First-principles data

WC run on BaH3NaPd [P63/mmc, no. 194] finished: calculated bandgap = 1.38 eV
rev-vdW-DF2 run on HfTiN2Cl2 [Pmm2], sheet, 2 layers (remark: doubtful) finished: conduction band minimum below the vacuum level = 5.16 eV
DFT (PBEsol) run on CaN2 [I4/mmm], O substituting for N, 1 in 16 finished: electronic DOS in a window of about ±0.4 eV centered on the Fermi energy = 0.457 states/eV per atom
DFT (PBE) run on ordered Sn0.25Si0.75S2 [C2, no. 5] finished: atomic volume = 25.0 Å³/atom
EAM (force field) run on (11-20)-oriented L11 CuNi surface [R-3m, no. 166], 7.5 Å thin film finished: surface energy = 2.78 J/m2
PBE+D3(BJ) run on SSb2Te2 [R3m, no. 160] finished: lattice parameter a = 4.142 Å, c = 29.02 Å
DFT (PBEsol) run on Al2As2GaSb [P3m1, no. 156] (remark: without LO-TO splitting) finished: highest phonon wavenumber at q = 0 (without LO–TO splitting) = 366 cm-1
PBE+D3(BJ) run on MoS3TeTi [P3m1, no. 156], Te_Mo[0], simulation box of 24 atoms finished: mean radial displacement of the defect's first coordination shell (positive outward) = 0.291 Å, largest atomic shift in the host crystal = 0.292 Å
DFT (PBE) run on Td-tungsten telluride, 2D slab, 1-layer slab finished: vacuum work function = 4.16 eV [measured: WTe2 (Pmn21): work function 4.9 eV ((001) face, laser ARPES)]
DFT (LDA) run on (100)-oriented Mo2Nb2W surface [C2/m, no. 12], 13.0 Å thin film finished: surface energy = 3.21 J/m2
MACE-MPA-0 (machine-learned potential) run on AgReO4 [I41/a] finished: highest zone-center phonon frequency of the computed cell = 927.9 cm-1
DFT (PBEsol) run on (11-20)-oriented L11 CoPt surface, 5.4 Å thin film finished: electronic DOS in a window of about ±0.2 eV centered on the Fermi energy = 1.312 states/eV per atom, spin polarization near E_F = -73.72 %, max. atomic spin moment m_s = 2.035 μB
DFT (r2SCAN) run on CuSi2Zr [P4/nmm, no. 129] finished: electronic DOS in a window of about ±0.4 eV centered on the Fermi energy = 0.366 states/eV per atom
PET-OMAD-S (machine-learned potential) run on C7GeSi8 [Pm, no. 6], Vac_Si[0] (site 4 of 8), 32 atoms per supercell, pure elements as reference finished: energy of formation = 5.85 eV
DFT (PBEsol) run on (10-10)-oriented AsNaSr surface [P-62m, no. 189], 20.2 Å thin film finished: calculated E_g^dir = 0.503 eV
DFT (PBEsol) run on Pb4SnSeTe4 [R3m] (remark: doubtful) finished: electron effective mass = 0.12 mₑ